How well do first-principles methods describe Ba3SrTa2O9 (P-3m1)?

### Lattice constant a
| source | value | notes |
|---|---|---|
| expt. | 5.95 Å | powder |
| r2SCAN meta-GGA | 5.962 Å | calculated |
| HSE06 hybrid DFT | 5.943 Å | calculated |
| DFT-LDA | 5.873 Å | calculated |
| DFT (PBEsol) | 5.913 Å | calculated |

### Lattice constant c
| source | value | notes |
|---|---|---|
| expt. | 7.47 Å | powder |
| r2SCAN meta-GGA | 7.572 Å | calculated |
| DFT-LDA | 7.474 Å | calculated |
| DFT (PBEsol) | 7.578 Å | calculated |
| HSE06 hybrid DFT | 7.625 Å | calculated |